Computed values

According to HSE06, tetragonal TaNi2Si2 [I4/mmm] (remark: without LO-TO splitting) has a highest phonon wavenumber at q = 0 (without LO–TO splitting) of 564 cm^-1. At the BLYP+D3(BJ)+SOC level, cubic RbCdIrH6 [F-43m] (remark: without LO-TO splitting) shows a highest phonon wavenumber at q = 0 (without LO–TO splitting) of 1998 cm^-1. At the PET-OMat-S (machine-learned potential) level, Ag10InSn [C2/m] (+3% biaxial strain in the (001) plane) (remark: without LO-TO splitting) shows a highest phonon wavenumber at q = 0 (without LO–TO splitting) of 148 cm^-1. At the r²SCAN level, cubic NbAgNi4 [F-43m] (remark: without LO-TO splitting) shows a highest phonon wavenumber at q = 0 (without LO–TO splitting) of 400 cm^-1. At the LDA level, tetragonal K2AlGaTe4 [I-42m] (remark: without LO-TO splitting) shows a highest phonon wavenumber at q = 0 (without LO–TO splitting) of 314 cm^-1. According to SevenNet-0 (machine-learned potential), hexagonal Sc2SbBi [P63/mmc] (at 1.5 GPa) (remark: without LO-TO splitting) has a highest phonon wavenumber at q = 0 (without LO–TO splitting) of 183 cm^-1. At the MACE-MPA-0 (machine-learned potential) level, Ta2HfVN4 [P4mm] (remark: without LO-TO splitting) shows a highest phonon wavenumber at q = 0 (without LO–TO splitting) of 544 cm^-1. According to PET-OMat-S+D3(BJ) (machine-learned potential), trigonal Ga5Al3TeSe7 [P3m1] (remark: without LO-TO splitting) has a highest phonon wavenumber at q = 0 (without LO–TO splitting) of 442 cm^-1. At the MACE-MPA-0 (machine-learned potential) level, tetragonal Rb2CdGeS4 [I-4] (remark: without LO-TO splitting) shows a highest phonon wavenumber at q = 0 (without LO–TO splitting) of 337 cm^-1. According to LDA, orthorhombic WO2Cl2 [Pmc21] (remark: without LO-TO splitting) has a highest phonon wavenumber at q = 0 (without LO–TO splitting) of 1008 cm^-1. According to optB88-vdW, δ-Pd2Al3 (at 3 GPa) (remark: without LO-TO splitting) has a highest phonon wavenumber at q = 0 (without LO–TO splitting) of 333 cm^-1. According to r²SCAN, Pd2CuSn4 [R-3m] (-0.8% biaxial strain in the (10-10) plane) (remark: without LO-TO splitting) has a highest phonon wavenumber at q = 0 (without LO–TO splitting) of 222 cm^-1. At the PBEsol level, orthorhombic TaNb3AsBi3 [Pmm2] (+1.2% uniaxial strain along [010]) (remark: without LO-TO splitting) shows a highest phonon wavenumber at q = 0 (without LO–TO splitting) of 240 cm^-1. According to PBEsol, orthorhombic GaAl3P2As2 [Pmm2] (remark: without LO-TO splitting) has a highest phonon wavenumber at q = 0 (without LO–TO splitting) of 436 cm^-1. At the PBEsol level, rhombohedral B2AsSb [R3m] (-1.5% uniaxial strain along [1-100]) (remark: without LO-TO splitting) shows a highest phonon wavenumber at q = 0 (without LO–TO splitting) of 679 cm^-1. At the PBEsol level, MgNiO2 [I41/amd] (+2% biaxial strain in the (001) plane, other dimensions held) (remark: not the ground state; without LO-TO splitting) shows a highest phonon wavenumber at q = 0 (without LO–TO splitting) of 466 cm^-1. According to PBEsol, monoclinic AlInGa2N2As2 [Pm] (remark: without LO-TO splitting) has a highest phonon wavenumber at q = 0 (without LO–TO splitting) of 588 cm^-1. According to CHGNet 0.3.0 (machine-learned potential), orthorhombic AlBNP [Pmm2] (remark: doubtful: it relaxed to a cell whose proportions differ from the given one's by over 8%; without LO-TO splitting) has a highest phonon wavenumber at q = 0 (without LO–TO splitting) of 566 cm^-1. According to PBEsol, chalcopyrite ZnSiN2 (remark: without LO-TO splitting) has a highest phonon wavenumber at q = 0 (without LO–TO splitting) of 883 cm^-1. According to PBEsol, MgAl2O4 spinel [Fd-3m] (+2.4% uniaxial strain along [111], other dimensions held) (remark: without LO-TO splitting) has a highest phonon wavenumber at q = 0 (without LO–TO splitting) of 722 cm^-1. In the lab, unstrained MgAl2O4 (cubic spinel, Fd-3m) shows a highest zone-centre phonon of 782 cm⁻¹ (single crystal, Raman spectroscopy). According to HSEsol, hexagonal YCo3B2 [P6/mmm] (at 10 GPa) (remark: without LO-TO splitting) has a highest phonon wavenumber at q = 0 (without LO–TO splitting) of 661 cm^-1. At the PET-MAD-S 1.6 (machine-learned potential) level, orthorhombic In2Ga3AlSb6 [Pmm2] (remark: without LO-TO splitting) shows a highest phonon wavenumber at q = 0 (without LO–TO splitting) of 315 cm^-1. According to HSE06, Ni3Si [Pm-3m] (+4.5% shear strain between [110] and [001]) (remark: without LO-TO splitting) has a highest phonon wavenumber at q = 0 (without LO–TO splitting) of 348 cm^-1. At the PBEsol level, pyrite-type PtSb2 [Pa-3] (-1.5% biaxial strain in the (001) plane) (remark: without LO-TO splitting) shows a highest phonon wavenumber at q = 0 (without LO–TO splitting) of 201 cm^-1. Experimentally, unstrained PtSb2 (Pa-3) has a highest zone-centre phonon of 202 cm⁻¹ (single crystal, 295 K, far-infrared reflectivity). According to PBEsol, orthorhombic Ga4NP2As [Pmm2] (remark: without LO-TO splitting) has a highest phonon wavenumber at q = 0 (without LO–TO splitting) of 452 cm^-1. According to PBEsol, cubic BaSrGe [F-43m] (remark: without LO-TO splitting) has a highest phonon wavenumber at q = 0 (without LO–TO splitting) of 107 cm^-1. At the HSE06 level, KNaCdO2 [C2/m] (remark: without LO-TO splitting) shows a highest phonon wavenumber at q = 0 (without LO–TO splitting) of 474 cm^-1. According to r²SCAN, half-Heusler VNiSb (at 2.5 GPa) (remark: doubtful; without LO-TO splitting) has a highest phonon wavenumber at q = 0 (without LO–TO splitting) of 218 cm^-1. At the B3LYP level, triclinic ZnTlAlSe3Te [P1] (-1.5% biaxial strain in the (001) plane, other dimensions held) (remark: without LO-TO splitting) shows a highest phonon wavenumber at q = 0 (without LO–TO splitting) of 346 cm^-1. At the PBEsol level, orthorhombic Sc2SnN [Immm] (remark: without LO-TO splitting) shows a highest phonon wavenumber at q = 0 (without LO–TO splitting) of 546 cm^-1. According to PBEsol, orthorhombic La2ScSn2 [Immm] (remark: without LO-TO splitting) has a highest phonon wavenumber at q = 0 (without LO–TO splitting) of 236 cm^-1. At the PBEsol level, rhombohedral PdSnF6 [R-3] (+1.5% biaxial strain in the (0001) plane, other dimensions held) (remark: without LO-TO splitting) shows a highest phonon wavenumber at q = 0 (without LO–TO splitting) of 508 cm^-1.